With HSE06+D3, we obtain for a sheet of γ-InSe [R3m] (1 layer) a calculated band gap E$_{g}$ of 2.36 eV. In the lab, InSe (R3m) shows a band gap of 1.55 eV (nanostructure, 4 layers, 300 K, Photoluminescence). Calculations on a (110)-oriented PtTa surface [P4/mmm] (13.8 Å thick) with HSE06 hybrid DFT yield a calculated band gap E$_{g}$ of 0.00 eV. In the lab, bulk PtTa (phase not stated) shows a band gap of 0 eV (a metal, no gap). With r2SCANh, we obtain for GaInB$_{2}$P$_{4}$ [P1] a calculated band gap E$_{g}$ of 1.01 eV. Calculations on a (110)-oriented film of Al$_{4}$Mn (≈9-Å-thick layer, film plane {210} in the underlying cubic frame, outermost Al exchanged for Ga) with PBEsol+DMFT yield a calculated band gap E$_{g}$ of 0.00 eV. Calculations on ZnCd$_{4}$Se$_{2}$S$_{3}$ [P1] with HSE06 hybrid DFT yield a calculated band gap E$_{g}$ of 1.96 eV. With HSE12, we obtain for a (001)-oriented AlCoTi surface [Cmcm] (10.0 Å thick) a calculated band gap E$_{g}$ of 0.00 eV. Calculations on a two-dimensional structure of ordered MoS0.5Se0.5Te [C2/m] (2 layers) with GW (G₀W₀@r2SCAN) yield a calculated band gap E$_{g}$ of 1.16 eV. With HSE06 hybrid DFT, we obtain for a (101)-oriented AuRu$_{4}$Sc$_{5}$ surface [P4/mmm] (9.4 Å thick) a calculated band gap E$_{g}$ of 0.00 eV. Calculations on the (001) surface of LuSn2 [Cmcm] (4.3 Å film) with r2SCAN meta-GGA yield a calculated band gap E$_{g}$ of 0.00 eV. Calculations on ordered Zr$_{0.8}$Ti$_{0.2}$N [I4/m] with PBEsol+DMFT yield a calculated band gap E$_{g}$ of 0.00 eV. With HSE06 hybrid DFT, we obtain for the (010) surface of LaSbP2 [Cm] (7.9 Å film) (remark: doubtful: the cells may differ in a second way, such as a distortion that only some of them made, so their differences needn't come from the stated change) a calculated band gap E$_{g}$ of 0.36 eV. With r2SCAN meta-GGA, we obtain for a (110)-oriented Pd$_{4}$RhCa$_{5}$ surface [P4/mmm] (5.0 Å thick) a calculated band gap E$_{g}$ of 0.00 eV. Calculations on the (110) surface of Ti2CrZn [P4/mmm] (8.7 Å film) with HSE06 hybrid DFT yield a calculated band gap E$_{g}$ of 0.00 eV. With AM05, we obtain for a (001)-oriented Zn$_{2}$V$_{3}$N surface [P4$_{1}$32] (8.1 Å thick) a calculated band gap E$_{g}$ of 0.00 eV. With GGA-PBEsol, we obtain for a (110)-oriented Al$_{2}$IrV surface [Fm-3m] (8.5 Å thick) a calculated band gap E$_{g}$ of 0.00 eV. With WC, we obtain for GaPdRu$_{2}$Sc$_{4}$ [R-3m] a calculated band gap E$_{g}$ of 0.00 eV.